Ga7AlSb8 in Pmm2 (-2.4% biaxial strain in the (001) plane, other dimensions held) was studied in PBEsol (remark: doubtful), where its mean electron effective mass equals 0.03 electron masses.
Within PBE, cubic cesium antimonide (+1.6% (110) biaxial strain) is found to have a lowest optical phonon at the zone centre (negative if imaginary) of 28.12 cm⁻¹.
Within r2SCAN, RuCo3Ge2Si2 in Cm, monoclinic is found to have a volume of 13.0 Å³ per atom.
CrTiVN3 in P3m1 was studied in PET-OMat-S (machine-learned potential) (remark: without LO-TO splitting), where its highest zone-center phonon frequency equals 586 cm⁻¹.
Within PBEsol, Cd3ZnSe4 in P-43m, cubic is found to have a theoretical band gap of 0.63 eV.
Within LAK, cubic terbium dihydride (remark: not the ground state) is found to have a mean Fermi velocity of 0.542 10⁵ m/s, a spin polarisation near the Fermi level of -92.33 % and a largest spin moment on one atom of 5.884 μB. In the lab, it shows an ordered moment of 7.9 μB (for Tb, 4 K, powder neutron diffraction).
Within B3PW91, Ge3Sn in P-4m2, tetragonal (remark: doubtful: the run may have ended in a false, metastable or unconverged electronic or spin state) is found to have a theoretical band gap of 0.00 eV.
VReIr6 in P-6m2, hexagonal (+1.5% (10-10) biaxial strain) was studied in PBE, where its density of states within about 0.2 eV of the Fermi level equals 0.702 states/eV per atom, its energy relative to the unstrained cell equals 13.49 meV/atom and its mean in-plane stress, positive in tension equals 9.869 GPa.
fcc rhodium was studied in PBE+SOC, where its density of states within about 0.2 eV of the Fermi level equals 1.298 states/eV per atom and its mean Fermi velocity equals 5.985 10⁵ m/s.
Within PBEsol, GaVS4 in Cmmm, orthorhombic (at 3 gigapascals) is found to have a longest distance from Ga to its first shell of neighbours of 2.497 Å and a change in volume of -3.374 %.
Within PBE0@PBE, Ba2LaTaO6 in R-3, rhombohedral (at 16 gigapascals) is found to have a theoretical smallest direct gap of 6.399 eV.
Within LDA, Pd3Ni4 in R-3m, rhombohedral (ferromagnetic) (remark: doubtful: it includes the strain energy of another functional's geometry) is found to have a formation energy of 0.16 eV per atom.
Within PET-OMat-S (machine-learned potential), PtIrGe in F-43m, cubic is found to have an elastic constant C44 of 48.26 GPa, a Poisson's ratio (Hill average) of 0.344, a longitudinal speed of sound in a polycrystal of 4.343 km/s, a transverse speed of sound in a polycrystal of 2.117 km/s and an elastic Debye temperature of 278.4 K.
Within PET-OMat-S (machine-learned potential), antiperovskite Sc3BPb is found to have a volume of 20.5 Å³ per atom. When Sc3BPb (Pm-3m) is measured, the volume is 19.75 Å³/atom (diffraction).
Within MACE-MPA-0 (machine-learned potential), V2InC in P6_3/mmc, hexagonal ([1-100] axis strained uniaxially by +1.5%) is found to have a volume of 13.6 Å³ per atom.
InGaS2 in P-6m2, hexagonal was studied in MACE-MPA-0+D3(BJ) (machine-learned potential), where its bulk modulus equals 24 GPa.
Within MS2, HgZnSTe in R3m, rhombohedral is found to have a density of states within about 0.2 eV of the Fermi level of 0.044 states/eV per atom.
Within PBEsol, ReO3-type tungsten trioxide ([001] axis strained uniaxially by -1.5%) (remark: doubtful) is found to have a mean electron effective mass of 0.23 electron masses. Measurements on unstrained WO3 (P21/c) find an electron mass of 0.9 m_e (298 K, approximate value).
Li2NbAsO6 in R3 was studied in PW91 (remark: doubtful: it includes the strain energy of another functional's geometry), where its formation energy equals -1.98 eV per atom.
FeNiO3 in R-3, rhombohedral was studied in PBE, where its volume equals 9.1 Å³ per atom.
BaZrAl8 in C2/m, monoclinic ([010] axis strained uniaxially by +2.4%) was studied in r2SCAN, where its lattice constant a equals 11.77 Å, its lattice constant b equals 4.692 Å, its lattice constant c equals 8.080 Å, its density equals 3.530 g/cm³, its mean distance to the nearest neighbour equals 2.706 Å and its shortest distance from Al to its first shell of neighbours equals 2.580 Å.
Sc2InAl2N5 in R-3m, rhombohedral was studied in PBE, where its mean electron effective mass equals 0.42 electron masses.
Within HSE06, InF in Fm-3m is found to have a theoretical smallest direct gap of 1.458 eV.
Within HSE06, La2NClI2 in P-4m2, tetragonal is found to have a theoretical band gap of 1.82 eV.